DFT results

Fe₂Cu₂Sr₃O₅Se₂ (No. 139)
functional: DFT-r2SCAN
density of states within about 0.4 eV of the Fermi level: 0.245 states/eV per atom
spin polarisation near the Fermi level: -42.32 %
largest spin moment on one atom: 3.935 μB
measured: ordered moment 3.6 μB (for Fe, 2 K, neutron powder diffraction)

Ba3Bi2Se7 (I4/mmm)
functional: DFT-r2SCAN
density of states within about 0.4 eV of the Fermi level: 0.526 states/eV per atom

CdPbAs2 (Ama2)
functional: WC
density of states within about 0.4 eV of the Fermi level: 0.202 states/eV per atom

Sn₂AgAuCo (No. 156), no spin
functional: SOGGA
density of states within about 0.4 eV of the Fermi level: 0.443 states/eV per atom
energy relative to the ferromagnetic start: 0.01 meV per Co atom